Computed values

HfSnO4 (I41md), N substituting for O (next to 2 Hf and 1 Sn), 12.5% N by GGA-PBEsol → unit-cell edge length a 6.849 angstrom, length of lattice vector c 6.432 angstrom, mean distance between the dopant and its 3 nearest neighbours 2.137 angstrom, atomic volume change ΔΩ/Ω0 2.058 %
Cr₃S₄ (C2/m) by GGA-PBEsol (remark: not the ground state) → density of states within about 0.2 eV of the Fermi energy 0.576 states/eV per atom, degree of spin polarisation around EF 1.95 %, largest on-site spin moment 2.126 μB; vs experiment: ordered moment = 2.3 μB (monoclinic, for Cr, neutron diffraction)
NiIn₂ (I4/mcm) by r²SCAN (remark: doubtful) → density of states within about 0.2 eV of the Fermi energy 0.438 states/eV per atom
wurtzite BP(101̄0) slab, 11.0 Å slab by AM05 (remark: doubtful: it includes the strain energy of another functional's geometry) → γ_surf 1.73 J/m²
MgZn₂Te₃ (P3m1) by GGA-PBEsol → average volume per atom 29.7 Å³ per atom
LiTiO₂(100) slab (I4₁/amd), 8.1 Å slab by GGA-PBEsol (remark: doubtful: it includes the strain energy of another functional's geometry) → γ_surf 1.13 J/m²
Ti2SiGe (C2/m), neutral Ti-on-Ge antisite, under +2.4% of biaxial strain in the (001) plane (on the ordered crystal's own axes), 36-atom cell, from the pure elements by WC (remark: doubtful: it includes the strain energy of another functional's geometry) → formation energy E_f -0.26 eV
TaMn (Cmmm) by LDA → total magnetic moment per atom 0.17 Bohr magnetons per atom
NbW₂S₅Se (Cm), 2D sheet, number of layers: 1 by PBE+D3(BJ) → mean distance to the closest neighbouring atom 2.429 angstrom, vertical height h between the lowest and highest atoms 3.322 angstrom, unit-cell edge length a 3.242 angstrom, lattice constant b 16.84 angstrom
Ti4AgCu (P4/mmm) by CHGNet 0.3.0 (machine-learned potential) (remark: doubtful: it relaxed to a cell whose proportions differ from the given one's by over 8%) → average volume per atom 16.4 Å³ per atom
SnGe₃O₈ (P2), neutral Ge-site vacancy (V(Ge)) (site 1 of 3), supercell size: 24 atoms by r²SCAN → average outward displacement of the defect's nearest neighbors 0.083 angstrom, largest displacement of a host atom 0.195 angstrom
HfTaC2 (R-3m), neutral Ta vacancy, 32-atom cell, from the pure elements by PET-MAD-S 1.6 (machine-learned potential) → formation energy E_f 5.94 eV
Ni₂Cu₃Al₅ (P4/mmm) by GGA-PBE → unit-cell edge length a 2.938 angstrom, length of lattice vector c 14.81 angstrom, density 5.752 g/cm³, mean distance to the closest neighbouring atom 2.533 angstrom, shortest nearest-neighbor distance 2.498 angstrom
Sr₂SeS (P4/mmm), Sb dopant on a Se site (Sb(Se)), substitution level 1/8 by BLYP → net magnetic moment of the simulation cell (spin only) 1 μB, largest on-site spin moment 0.597 μB
TiAl (P6̄m2), Sc dopant on a Ti site (Sc(Ti)), substitution level 1/18 by GGA-PBE (remark: doubtful: it includes the strain energy of another functional's geometry) → energy of substitution 0.28 eV
Hf3Zr3C5N (P31m) by GGA-PBEsol → density of states within about 0.4 eV of the Fermi energy 0.260 states/eV per atom, mixing enthalpy with respect to P6̄m2 HfZrN₂ and P6̄m2 HfZrC₂ 15.71 meV/atom
Hf2VC3 (P2/m), Sc substituting for Hf (site 2 of 3), 25% Sc by r²SCAN → unit-cell edge length a 5.494 angstrom, lattice constant b 3.174 angstrom, length of lattice vector c 7.786 angstrom, mean distance between the dopant and its 6 nearest neighbours 2.350 angstrom, atomic volume change ΔΩ/Ω0 -0.056 %
orthorhombic PtSi (Pnma) by GGA-PBE (remark: doubtful: it includes the strain energy of another functional's geometry) → E_f -0.63 eV/atom; vs experiment: formation enthalpy = -120 kJ/mol (298.15 K)
SbVN₂Cl₂ (R3m) by PBE+D3(BJ) → E_f -0.41 eV/atom
defect chalcopyrite ZnGa₂S₄ by PBE0+D4 → computed max. energy gap near EF 4.228 eV, computed gap between the highest occupied and lowest unoccupied levels 4.228 eV
MgZn₃O₄ (Pmm2), neutral Mg-site vacancy (V(Mg)), -1% biaxial strain in the (001) plane, 32-atom supercell by GGA-PBEsol (remark: doubtful: the moment doesn't fit the electron count, so bands are partly filled on this k-mesh) → net magnetic moment of the simulation cell (spin only) 1.882 μB, largest on-site spin moment 0.216 μB
MoRuAl₄(100) slab (Cmmm), 9.1 Å slab by PET-OMAD-S (machine-learned potential) → γ_surf 1.86 J/m²
WC-type TaC, Mo dopant on a Ta site (Mo(Ta)), substitution level 1/18 by GGA-PBEsol → density of states within about 0.4 eV of the Fermi energy 0.695 states/eV per atom
Na₃CaYSe₄ (P4̄3m) by HSE06@PBE → computed max. energy gap near EF 3.408 eV, computed gap between the highest occupied and lowest unoccupied levels 3.408 eV